Simulation summary

Within r²SCAN, Ag3 C6 K1 Mn1 N6 [P312] is found to have a net moment of 0.0 μB per atom. HfOsSi [P4/nmm] was studied in r²SCAN, where its volume equals 17 Å³ per atom. Ca4 Fe2 O7 [C2/m] was studied in r2SCAN+U, where its energy of formation equals -2.6 eV per atom. Within HSEsol, As2 Mg2 Sr1 [I4/mmm] is found to have a computed band gap of 0.9 eV. Within r2SCAN+D4, Cl2 F2 O2 P2 [P2_1/m] is found to have a computed least direct gap of 4.62 eV. Within GGA-PBE, Pb1 Se1 [Pm-3m] is found to have a density of 8.77 g/cm³, an energy above competing phases of 239 meV/atom, a cohesive energy of 3.11 eV/atom and a states at Fermi level of 0.44 per eV per atom. As measured, Pb1 Se1 (Fm-3m) has a cohesive energy of 523 kJ/mol, or 2.71 eV per atom (heats of formation). As measured, Pb1 Se1 (clausthalite, Fm-3m) has a density of 8.269 g/cm³ (X-ray). Ni1 Sb2 [I4/mcm] was studied in r²SCAN, where its net moment equals 0.0 μB per atom. H1 P1 Zr1 [P-6m2] was studied in r2SCAN+rVV10, where its net moment equals 0.0 μB per atom. La3 Sb4 U2 [P6_3/mcm] was studied in r2SCAN+rVV10 (remark: the magnetic order is undecided), where its largest atomic moment equals 3.25 μB, its magnetisation equals 0.40 T and its size of the spin polarisation at Fermi level equals 65 %. Within DD-r2SCANH with spin-orbit coupling, LuHf2TaO8 [C2] is found to have a computed band gap of 6.1 eV. Within r2SCAN+rVV10, hexagonal perovskite CsCuCl3 [P6_122] is found to have a computed band gap of 0.8 eV. Experimentally, CsCuCl3 (hexagonal, P6122) has an optical gap of 2.2 eV (film, 298 K, direct, UV-Vis Tauc plot). P5 Ta1 V4 [P-6m2] was studied in r²SCAN, where its states at Fermi level equals 0.388 per eV per atom. K1 Se3 Ta1 [Pna2_1] was studied in HSE, where its computed least direct gap equals 0.18 eV. Li4 Mo3 O11 [C2] was studied in r²SCAN, where its volume equals 15 Å³ per atom. Within r²SCAN, Ti3ZnGa2Al4 [Cmmm] is found to have a shear modulus of 81 GPa and a Young's modulus of 198 GPa. Within r²SCAN, Ca1 Ni2 Pb1 [P4mm] (remark: the magnetic order is undecided) is found to have a net moment of 0.3 μB per atom. O1 Ti2 Zr1 [Cmmm] was studied in r²SCAN, where its density equals 5.69 g/cm³, its energy above competing phases equals -33 meV/atom, its cohesive energy equals 6.03 eV/atom and its states at Fermi level equals 0.57 per eV per atom. Ba1 S3 Zr1 [Cmc2_1] was studied in r2SCAN+rVV10, where its volume equals 25 Å³ per atom. As1 Li1 Sr1 [P6_3/mmc] was studied in r2SCAN+rVV10, where its volume equals 23 Å³ per atom. In the lab, As1 Li1 Sr1 (Pnma) shows a volume of 23.13 Å³/atom (295 K, diffraction). Within r²SCAN, O12 Si1 Th3 Ti2 [C2/c] is found to have a density of 7.31 g/cm³ and a cohesive energy of 7.34 eV/atom. Within a Pourbaix diagram (r2SCAN, with tabulated energies of ions and oxides), Pt2 Sb1 Te2 [P6_3/mmc] is found to have a share of its atoms other than O and H that dissolve or leave as gas at pH 1 and 0.8 V of 40 %, a volume of the solids with oxygen that it turns into at pH 1 and 0.8 V, over its own of 0.3 and a driving force to decompose in water at pH 1 and 0.8 V of 0.62 eV per atom. Within r2SCAN+rVV10, NbVI6 [P-31m] (remark: the magnetic order is undecided) is found to have a largest atomic moment of 2.45 μB, a magnetisation of 0.00 T and a lead of parallel spins over the best other order of -1 meV per magnetic atom. Br2 F4 Rb2 Se1 [I4/mmm] was studied in r2SCAN+rVV10, where its bulk modulus equals 19 GPa. Mn2 Mo1 O6 [P4_2/mnm] was studied in r2SCAN+U, where its volume equals 10 Å³ per atom.